Simulation summary

UCr2 [Fd-3m]
functional: DFT (r2SCAN)
remark: doubtful: the cell is unstable against strain in DFT
elastic stiffness coefficient c$_{11}$: 204.2 GPa
elastic stiffness coefficient c$_{12}$: 184.7 GPa
elastic stiffness coefficient c$_{44}$: -29.12 GPa

Zr3CoSi3 [C2/m]
functional: N12
electronic DOS in a window of about ±0.4 eV centered on the Fermi energy: 0.569 states/eV per atom

Cr3Ga2 [P4/mbm]
functional: MACE-MPA-0 (machine-learned potential)
remark: not the ground state
G$_{VRH}$: 82.52 GPa
Young's modulus (Voigt–Reuss–Hill average): 198.9 GPa
elastic stiffness coefficient c$_{11}$: 182.1 GPa
elastic stiffness coefficient c$_{12}$: 75.05 GPa
elastic stiffness coefficient c$_{13}$: 82.38 GPa
elastic stiffness coefficient c$_{33}$: 168.1 GPa

triclinic C$_{10}$H$_9$N$_3$ [P$\bar{1}$], at 2 GPa
functional: HSE06+D3
calculated minimum direct band gap: 3.501 eV
hole eff. mass (directional harmonic avg.): 2.231 m_e

tetragonal Mn$_5$C$_3$ [I4/mcm]
functional: DFT (PBEsol)
electronic DOS in a window of about ±0.4 eV centered on the Fermi energy: 0.953 states/eV per atom
G$_{VRH}$: 158.2 GPa
Young's modulus (Voigt–Reuss–Hill average): 416.5 GPa
elastic stiffness coefficient c$_{11}$: 723.1 GPa
elastic stiffness coefficient c$_{12}$: 238.2 GPa
elastic stiffness coefficient c$_{13}$: 241.2 GPa

hexagonal Cr$_6$ZrGe$_6$ [P6/mmm], -1.5% uniaxial strain along [0001]
functional: MS-PBEl
electronic DOS in a window of about ±0.4 eV centered on the Fermi energy: 0.707 states/eV per atom

monoclinic In$_3$BP$_2$Sb$_2$ [Pm]
functional: DFT (r2SCAN)
electronic DOS in a window of about ±0.2 eV centered on the Fermi energy: 0.383 states/eV per atom

rhombohedral Al$_5$Ga$_2$P$_4$As$_3$ [R3m], +1% biaxial strain in the (10-10) plane
functional: optPBE-vdW
calculated minimum direct band gap: 1.486 eV

CuInSn2O6 [R3], -2% uniaxial strain along [11-20]
functional: DFT (PBEsol)
E(ε) − E(0): 2.921 meV/atom
uniaxial stress (+ tensile, − compressive): -3.523 GPa

Gadox (Gd$_2$O$_2$S), +2.25% biaxial strain in the (11-20) plane, other dimensions held
functional: DFT (PBEsol)
calculated bandgap: 1.8 eV
lab value: unstrained Gd2O2S (P-3m1): optical gap 4.6 eV (roughly, at an unstated temperature)

orthorhombic Ti$_3$SiB [Cmcm], at 4 GPa
functional: BEEF-vdW
electronic DOS in a window of about ±0.2 eV centered on the Fermi energy: 0.720 states/eV per atom

hexagonal Bi$_2$Ge$_3$O$_9$ [P6$_3$/m], +1.5% biaxial strain in the (0001) plane
functional: DFT (PBEsol)
E(ε) − E(0): 1.709 meV/atom
⟨σ$_∥$⟩ (tension positive): 1.445 GPa

F [I4/m]
functional: r2SCAN+D3(BJ)
electron effective mass: 3.26 m_e

hexagonal V$_2$La [P6/mmm]
functional: DFT (PBEsol)
remark: not the ground state; doubtful
mean atomic volume: 20 Å3/atom

IrTeBr [C2/m]
functional: TPSS
calculated minimum direct band gap: 0.687 eV

monoclinic SnGe$_2$SeTe$_2$ [Cm]
functional: DFT (r2SCAN)
a-axis lattice constant: 18.66 Å
cell length b: 4.205 Å
lattice constant c: 4.390 Å
mass density: 5.843 g/cm³
average nearest-neighbour interatomic distance: 2.745 Å
lattice angle β of the conventional cell: 99.19 degrees

rhombohedral CdSbP [R3m]
functional: vdW-DF-C09
ΔE$_f$: 0.2 eV/atom

In4GeSb2Te [I-42m]
functional: PET-OMAD-S+D3(BJ) (machine-learned potential)
G$_{VRH}$: 16.69 GPa
Young's modulus (Voigt–Reuss–Hill average): 44.67 GPa
elastic stiffness coefficient c$_{11}$: 59.65 GPa
elastic stiffness coefficient c$_{12}$: 39.08 GPa
elastic stiffness coefficient c$_{13}$: 39.14 GPa
elastic stiffness coefficient c$_{33}$: 59.25 GPa

triclinic C$_6$H$_5$FN$_2$ [P$\bar{1}$], at 1.5 GPa
functional: r2SCAN+D3(BJ)
a-axis lattice constant: 5.719 Å
cell length b: 6.675 Å
lattice constant c: 7.695 Å
mass density: 1.617 g/cm³
average nearest-neighbour interatomic distance: 1.124 Å
shortest N nearest-neighbour distance: 1.153 Å

hexagonal TiFeAs [P$\bar{6}$2m]
functional: DFT-LDA
mean atomic volume: 14 Å3/atom

tetragonal Ga$_2$CuIr$_2$CrTi$_2$ [P$\bar{4}$m2], P-4m2 order with 33% unlike pairs
functional: DFT (r2SCAN)
mean atomic volume: 14 Å3/atom

monoclinic C$_{18}$H$_8$N$_4$O$_2$ [C2/m], -2% uniaxial strain along [100]
functional: r2SCAN+D3(BJ)-ATM
remark: doubtful
electron effective mass: 2.55 m_e

tetragonal RuCaBa$_2$Se$_6$ [I4/m], +2.4% biaxial strain in the (001) plane, other dimensions held
functional: DFT (PBEsol)
electronic DOS in a window of about ±0.2 eV centered on the Fermi energy: 0.768 states/eV per atom
spin polarisation near the Fermi level: -31.97 %
largest on-site spin moment: 0.637 μB
E(ε) − E(0): 12.19 meV/atom
⟨σ$_∥$⟩ (tension positive): 2.764 GPa

TiV3Co4Ge4 [Pm]
functional: AM05
calculated bandgap: 0.0 eV

tetragonal FeWTa$_2$ [P4/mmm], spins alternating (001) planes
functional: DFT-LDA
electronic DOS in a window of about ±0.4 eV centered on the Fermi energy: 0.779 states/eV per atom
largest on-site spin moment: 0.531 μB
ΔE relative to the FM-initialized calculation: 1.15 meV per Fe atom

YPtP [P-6m2]
functional: TM
ΔE$_f$: -1.4 eV/atom

rhombohedral TiHf$_3$O$_8$ [R$\bar{3}$m], at 4 GPa
functional: hybrid DFT (HSE06)
mean atomic volume: 10 Å3/atom

monoclinic Ga$_3$Al$_5$N$_4$As$_4$ [Cm]
functional: DFT (r2SCAN)
Debye temperature derived from elastic moduli: 422.8 K

triclinic Sn$_2$WS$_4$Se$_2$ [P$\bar{1}$], C2/m order
functional: hybrid DFT (HSE06)
calculated bandgap: 0.0 eV

orthorhombic CdPb$_2$S$_2$Se [Imm2], +2.25% shear strain between [001] and [100]
functional: DFT (r2SCAN)
remark: doubtful
electron effective mass: 0.19 m_e

trigonal Ga$_2$TeS [P$\bar{3}$m1], -0.8% uniaxial strain along [1-100]
functional: rev-vdW-DF2
mean atomic volume: 26 Å3/atom

Zr4FeN2 [Cmcm], spins alternating (001) planes
functional: SOGGA
electronic DOS in a window of about ±0.4 eV centered on the Fermi energy: 0.553 states/eV per atom